Computed values

* CdHg4S5 (space group R3m): PET-OMAD-S (machine-learned potential) (remark: without LO-TO splitting) highest zone-center phonon 284 cm⁻¹
* SrZrO3 (space group Cmcm): rigid-ion Morse (force field) volume 14.1 Å³ per atom; vs lab value: SrZrO3 (Pnma): volume = 13.79 Å³/atom (diffraction)
* Pb3GeSe4, two-dimensional structure: DFT-r2SCAN (remark: doubtful) electron affinity 2.81 eV
* Al3Ni2 (space group R-3m), +2% uniaxial strain along [0001]: PW91 density of states within about 0.2 eV of the Fermi level 0.653 states/eV per atom
* TiNbMo2N4 (space group Cm), at 1.5 GPa: DFT (LDA) density of states within about 0.2 eV of the Fermi level 0.447 states/eV per atom
* beta-Ta (space group P42/mnm): DFT-PBEsol volume 18.1 Å³ per atom; vs lab value: Ta (P-421m): volume = 18.41 Å³/atom (diffraction)
* NiCu4Zn5 (space group P4/mmm): PET-OMat-S (machine-learned potential) volume 12.8 Å³ per atom
* MoS2, two-dimensional structure, +1.6% biaxial strain in its plane: DFT-HSE06 electron affinity 4.35 eV